compound, space group, system, measured, method, remark, result
LiCaGa, P-6m2, "-2.4% biaxial strain in the (0001) plane, other dimensions held", -, DFT-r2SCAN, doubtful, total energy per atom referenced to zero strain 8.064 meV per atom
GeSiN2O, Cm, -3.6% biaxial strain in the (001) plane, -, DFT-PBEsol, -, lattice constant a 9.827 Å; lattice constant b 2.877 Å; c 4.831 Å; mass density 3.935 g/cm³; mean nearest-neighbour (NN) spacing 1.695 Å; maximum first-shell Ge–neighbour separation r_max 1.831 Å
monoclinic ordered Cd0.5Zn0.5Se, "Cm, monoclinic", "-2.4% biaxial strain in (001), no Poisson relaxation", -, DFT-PBEsol, doubtful, total energy per atom referenced to zero strain 12.88 meV per atom
hexagonal WP2, "P6_3/mmc, hexagonal", -, -, DFT-r2SCAN, doubtful: the gap is so narrow that the bands may be crossed or inverted, computed minimum vertical band gap 0.379 eV
tetragonal AlNbO4, "P-4m2, tetragonal", -, -, DFT-PBE, doubtful, electron effective mass m* 0.71 m_e
GaSbSeTe2, -, two-dimensional structure, -, DFT-PBEsol, -, computed E_g 0.00 eV
TiNb, R-3m, at 5 GPa, -, PET-OMat-S (machine-learned potential), -, mean atomic volume 17.5 Å3/atom
rutile (TiO2), -, "(110) biaxial strain, ε = +1.5%", "unstrained TiO2 (rutile, P42/mnm): band gap = 3.0 eV (bulk)", vdW-DF2, -, computed E_g 1.62 eV
hexagonal SrAu5, "P6/mmm, hexagonal", -, -, DFT-PBE, doubtful, DOS within ~0.2 eV of E_F 0.396 states/eV per atom
cubic CaCl2, "Fm-3m, cubic", -, "CaCl2 (deformed rutile, Pnnm): static permittivity = 10.5", PW91, -, total (electronic + ionic) dielectric constant 10.9
fcc Cd, -, -, -, WC, -, DOS within ~0.2 eV of E_F 0.374 states/eV per atom
rhombohedral Ti3Cr2Fe2B3, "R-3m, rhombohedral", -, -, DFT-PBE, -, formation energy from the elements 0.12 eV atom⁻¹
orthorhombic FeTaO4, "F222, orthorhombic", uniaxial strain ε = +1.6% along [100], "unstrained FeTaO4 (P42/mnm): ordered moment = 2.96 μB (for Fe, 77 K)", DFT-PBEsol, -, maximum spin magnetic moment on a single atom 3.702 Bohr magnetons; total energy per atom referenced to zero strain 2.588 meV per atom; uniaxial normal stress (compression negative) 4.359 GPa
tetragonal ordered Ta0.5Nb0.5Se4, "P422, tetragonal", -, -, DFT-PBE, -, mean atomic volume 23.3 Å3/atom
cubic Ti4CN3, "Pm-3m, cubic", -, -, GFN1-xTB (tight binding), -, mean atomic volume 9.4 Å3/atom
rhombohedral ScBiFe2O6, "R3, rhombohedral", -, -, MACE-MPA-0 (machine-learned potential), -, mean atomic volume 12.3 Å3/atom
SnSi3, P3m1, -0.8% biaxial strain in the (0001) plane, -, DFT-PBE, -, lattice constant a 4.023 Å; c 6.748 Å; mass density 3.564 g/cm³; mean nearest-neighbour (NN) spacing 2.429 Å; shortest center-to-vertex distance in the Si coordination polyhedron 2.372 Å; maximum first-shell Si–neighbour separation r_max 2.625 Å
NiCu3, Pmmm, -3.6% biaxial strain in the (001) plane, -, DFT-PBE, doubtful, total energy per atom referenced to zero strain 24.94 meV per atom
AuMnSn, F-43m, -, -, DFT-r2SCAN, -, mean atomic volume 21.3 Å3/atom
monoclinic TaZr3Si2Ge2, "Pm, monoclinic", -, -, vdW-DF-cx, -, computed E_g 0.00 eV
rhombohedral CsPbF3, "R3c, rhombohedral", -, volume = 21.84 Å³/atom (diffraction), PET-MAD-S 1.6 (machine-learned potential), -, mean atomic volume 22.1 Å3/atom
cubic SrSnO3, "Pm-3m, cubic", in the SrTiO3 lattice, -, DFT-PBEsol, -, B_0 273 GPa
rhombohedral ordered In0.5Al0.5Sb, "R3m, rhombohedral", shear strain of +6.75% between the [1-100] and [0001] directions, -, PET-OMat-S (machine-learned potential), without LO-TO splitting, highest Γ-point phonon frequency 293 1/cm
orthorhombic ordered Sn0.5Ge0.25Si0.25, "Pmm2, orthorhombic", uniaxial strain ε = -1% along [001], -, GFN1-xTB (tight binding), -, total energy per atom referenced to zero strain 0.321 meV per atom; uniaxial normal stress (compression negative) -0.402 GPa
monoclinic Pb2ScTaS6, "C2/m, monoclinic", -, -, SevenNet-l3i5 (machine-learned potential), -, formation energy from the elements -0.96 eV atom⁻¹
hexagonal LaCu3Pt2, "P6/mmm, hexagonal", "+1.6% strain along the [1-100] axis, no transverse cell relaxation", -, DFT-r2SCAN, -, DOS within ~0.2 eV of E_F 0.282 states/eV per atom; total energy per atom referenced to zero strain 2.456 meV per atom; uniaxial normal stress (compression negative) 3.076 GPa
AsI3, R-3, -, volume = 40.19 Å³/atom (diffraction), r²SCAN+D3(BJ), -, mean atomic volume 38.6 Å3/atom
trigonal GaAl2P3, "P3m1, trigonal", -, -, HSE06@PBE, -, computed E_g 2.30 eV
orthorhombic Fe2Au3Ni3, "Pmmm, orthorhombic", in the Fe2Pt3Ni3 lattice, -, DFT-PBEsol, -, total magnetic moment per atom 0.97 Bohr magnetons per atom
trigonal SnSi2Ge3, "P3m1, trigonal", -, -, DFT-r2SCAN, doubtful, DOS within ~0.2 eV of E_F 0.023 states/eV per atom
6H-SiC, -, "+3% strain along the [0001] axis, no transverse cell relaxation", "unstrained SiC (6H, P63mc): hole mass = 1 m_e (single overall value)", r²SCAN+D3(BJ), -, hole eff. mass (directional harmonic avg.) 0.653 m_e
tetragonal NaBiS2, "P4/mmm, tetragonal", -, -, SevenNet-l3i5 (machine-learned potential), -, mean atomic volume 23.3 Å3/atom